Computed values

PBE0 gives Cs2(NH2)F (space group Cm, #8) a PBE0 band gap of 4.69 eV.
PBE0 gives CsGaSi2O6 (space group C2221) a PBE0 band gap of 6.98 eV.
PBE0 predicts that Ra2SrCl6 (space group Immm, #71) has a PBE0 band gap of 7.19 eV.
Experiment gives BaSiN2 (Cmce) an optical gap of 4.1 eV (roughly, at an unstated temperature). PBE0 gives BaSiN2 (space group Cmce, #64) a PBE0 band gap of 4.84 eV.
PBE0 gives Rb2BiS2F (space group P-3m1, #164) a PBE0 band gap of 2.85 eV.
PBE0 gives K2PdH2 (space group Fdd2, #43) a PBE0 band gap of 2.93 eV.
PBE0 predicts that SiOS (space group I2_12_12_1, #24) has a PBE0 band gap of 5.47 eV.
PBE0 gives ZnNi(CN)4 (space group I-4m2) a PBE0 band gap of 5.08 eV.
PBE0 gives Na32O15 (space group Im-3m) a PBE0 band gap of 2.27 eV.
PBE0 gives α-KBH4 (space group F-43m, #216) a PBE0 band gap of 8.18 eV.
PBE0 gives perovskite YGaO3 a PBE0 band gap of 6.55 eV.
PBE0 predicts that clinopyroxene NaInGe2O6 has a PBE0 band gap of 5.10 eV.